First-principles data

When orthorhombic CdMg$_{2}$Se$_{2}$Te [Cmc2$_{1}$, #36] is calculated with LDA (remark: doubtful: the cell isn't fully relaxed), the volume per atom is 28.5 A^3/atom.
When tetragonal sodium manganese selenide (NaMnSe$_{2}$) [I$\bar{4}$m2, #119] is calculated with PBEsol, the volume per atom is 22.6 A^3/atom.
We ran r2SCAN+D3(BJ) on 3R-WSe2 [R3m] (-0.5% biaxial strain in the (0001) plane) and found that its volume per atom is 20.4 A^3/atom. Measurements on unstrained WSe2 (P63/mmc) find a volume of 20.26 Å³/atom (diffraction).
When cubic IrRhZnGa intermetallic [F$\bar{4}$3m, #216] (+3% biaxial strain in the (110) plane) is calculated with r2SCAN, the lowest zone-centre optic mode frequency (negative when imaginary) is 141.8 cm^-1.
When monoclinic Hg$_{4}$ZnSSeTe$_{3}$ [Cm, #8] is calculated with MACE-MPA-0 (machine-learned potential), the bulk elastic modulus is 36 GPa.
When tetragonal cesium palladium hydride (Cs$_{2}$PdH$_{4}$) [I4/mmm, #139] is calculated with HSE06, the theoretical electronic band gap is 3.67 eV.
When AgInTe2 [I-42d] is calculated with HISS+SOC, the theoretical electronic band gap is 1.01 eV. As measured, it has a band gap of 0.97 eV (chalcopyrite, 300 K).
When NiAs-type SnPt [P6$_{3}$/mmc, #194] (+1.6% biaxial strain in the (11-20) plane) is calculated with HSE06, the electronic DOS in a window of about ±0.2 eV centered on the Fermi energy is 0.306 states/eV per atom, the mean magnitude of the group velocity on the Fermi surface is 12.17 10⁵ m/s, the elastic strain energy is 5.596 meV/atom and the mean biaxial stress (tension positive) is 2.801 GPa.
When TaNbP2O10 [Amm2] is calculated with N12 (remark: doubtful: it includes the strain energy of another functional's geometry), the formation energy per atom is -2.33 eV per atom.
We ran vdW-DF-cx on cubic LuBa$_{2}$PO$_{6}$ [Fm$\bar{3}$m, #225] and found that its theoretical smallest valence-to-conduction band gap at the same k-point is 4.240 eV.
When tetragonal lanthanum lutetium vanadium oxide (LaLuV$_{2}$O$_{8}$) [I$\bar{4}$m2, #119] (-0.5% biaxial strain in the (001) plane) is calculated with r2SCAN, the lowest zone-centre optic mode frequency (negative when imaginary) is 67.04 cm^-1, the average high-frequency dielectric constant is 4.059, the mean long-wavelength refractive index is 2.015 and the double refraction (n$_{e}$ − n$_{o}$) is 0.187.
We ran r2SCAN on TiTaN [P4/nmm] and found that its electronic DOS in a window of about ±0.2 eV centered on the Fermi energy is 0.421 states/eV per atom, its ħω_p (directional average) is 3.679 eV, its ħω_p,ab is 4.087 eV, its direction-averaged resistivity scaling figure of merit (ρ$_{0λ}$) is 16.74 10⁻¹⁶ Ω m², its resistivity–mean free path product in the basal plane is 14.07 10⁻¹⁶ Ω m² and its ρλ along the c-axis is 26.96 10⁻¹⁶ Ω m².
When trigonal Sb$_{3}$GaP$_{4}$ [P3m1, #156] (on the lattice of In3GaP4) is calculated with LDA, the electronic DOS in a window of about ±0.2 eV centered on the Fermi energy is 0.410 states/eV per atom.
We ran r2SCAN on BeO2 [Pa-3] (+2% biaxial strain in the (001) plane) and found that its lowest zone-centre optic mode frequency (negative when imaginary) is 229.5 cm^-1, its average high-frequency dielectric constant is 3.512 and its mean long-wavelength refractive index is 1.874.
We ran PBEsol on trigonal ruthenium antimonide (Ru$_{3}$Sb$_{2}$) [P$\bar{3}$m1, #164] and found that its lowest zone-centre optic mode frequency (negative when imaginary) is 96.56 cm^-1.
When tetragonal ZnCuAgSiTe$_{4}$ [I$\bar{4}$, #82] is calculated with PET-OMat-S (machine-learned potential), the volume per atom is 29.0 A^3/atom.
We ran r2SCAN on hexagonal scandium aluminum germanide (Sc$_{3}$Al$_{4}$Ge$_{2}$) [P$\bar{6}$2m, #189] (on the lattice of Y3Al4Ge2) and found that its electronic DOS in a window of about ±0.2 eV centered on the Fermi energy is 0.568 states/eV per atom.
We ran PBEsol on monoclinic InCaCsBr$_{2}$Cl$_{4}$ [C2, #5] and found that its lowest zone-centre optic mode frequency (negative when imaginary) is 27.11 cm^-1, its average high-frequency dielectric constant is 2.758 and its mean long-wavelength refractive index is 1.661.
We ran PBEsol on tetragonal lanthanum gold silicide (LaAuSi) [I$\bar{4}$m2, #119] (remark: without LO-TO splitting) and found that its highest phonon wavenumber at q = 0 (without LO–TO splitting) is 370 cm^-1.
When N2S3O [Cc] is calculated with r2SCAN+D3(BJ), the volume per atom is 18.3 A^3/atom.
We ran PBEsol on trigonal V$_{2}$Os intermetallic [P$\bar{3}$m1, #164] and found that its elastic constant C$_{33}$ is 448.5 GPa, its elastic constant C$_{44}$ is 148.0 GPa, its Poisson's ratio (Voigt–Reuss–Hill average) is 0.297, its longitudinal sound velocity v$_{l}$ (polycrystalline) is 6.131 km s⁻¹, its transverse acoustic velocity v$_{T}$ in polycrystalline form is 3.296 km s⁻¹ and its Debye temperature Θ$_{D}$ from the average sound velocity is 464.5 K.
We ran PBEsol on orthorhombic sodium lithium thallium iodide (Na$_{2}$LiTlI$_{4}$) [Cmmm, #65] and found that its formation energy per atom is -1.22 eV per atom.
When KTaO3 [Pm-3m] (started as P4mm) is calculated with LDA, the volume per atom is 12.4 A^3/atom. Experiment gives KTaO3 (Pm-3m) a volume of 12.69 Å³/atom (298 K, diffraction).
When B3 AlAs (at 4.5 GPa) is calculated with PBEsol, the Poisson's ratio (Voigt–Reuss–Hill average) is 0.311, the longitudinal sound velocity v$_{l}$ (polycrystalline) is 6.059 km s⁻¹, the transverse acoustic velocity v$_{T}$ in polycrystalline form is 3.174 km s⁻¹ and the Debye temperature Θ$_{D}$ from the average sound velocity is 379.0 K. When AlAs (F-43m) at ambient pressure is measured, the longitudinal speed of sound is 5.7 km/s (approximate, derived from GaAs/AlAs superlattice line frequencies with elastic model, along growth axis, Raman folded acoustic phonons). When AlAs (sphalerite, F-43m) at ambient pressure is measured, the Debye temperature is 400 K. When AlAs (zincblende, F-43m) at ambient pressure is measured, the Poisson's ratio is 0.3.
We ran PBEsol+DMFT on cubic NbCoNiAl intermetallic [F$\bar{4}$3m, #216] (at 4.5 GPa) and found that its largest local d moment surviving at long times in the paramagnet is 0.442 μ_B, its maximum instantaneous local moment of a d shell is 1.718 μ_B and its quasiparticle mass enhancement factor m*/m$_{b}$ is 1.528.
When antiperovskite Er3InC is calculated with PBEsol (remark: not the ground state; doubtful), the electronic DOS in a window of about ±0.2 eV centered on the Fermi energy is 3.049 states/eV per atom.
We ran r2SCAN+SOC on SSeTe2Zn4 [R3m, #160] and found that its theoretical electronic band gap is 0.63 eV.
When hexagonal Nb$_{4}$C$_{2}$PS [P$\bar{6}$m2, #187] is calculated with SevenNet-l3i5 (machine-learned potential), the modulus of rigidity (Hill average) is 68.03 GPa, the E$_{Hill}$ is 180.6 GPa, the elastic constant C$_{11}$ is 253.8 GPa, the elastic constant C$_{12}$ is 114.7 GPa, the elastic constant C$_{13}$ is 144.1 GPa and the elastic constant C$_{33}$ is 257.9 GPa.
When monoclinic Hg$_{2}$CdZnSeS$_{2}$Te [Pm, #6] is calculated with PBEsol, the bulk elastic modulus is 54 GPa.
When tetragonal Co$_{4}$Ni$_{3}$Pt$_{3}$Cu$_{2}$ intermetallic [I4/mmm, #139] is calculated with PET-OMat-S (machine-learned potential), the transverse acoustic velocity v$_{T}$ in polycrystalline form is 2.543 km s⁻¹ and the Debye temperature Θ$_{D}$ from the average sound velocity is 366.5 K.
When In3Ga5As8 [P3m1] is calculated with PET-OMat-S (machine-learned potential), the volume per atom is 26.0 A^3/atom.
When monoclinic Si$_{2}$S$_{3}$O [C2, #5] is calculated with r2SCAN+D3(BJ)-ATM, the highest Γ-point phonon frequency of the simulation cell is 964.1 cm^-1 and the formation energy referenced to the I$\bar{4}$2d phases of SiS$_{2}$ and SiO$_{2}$ is 74.21 meV/atom.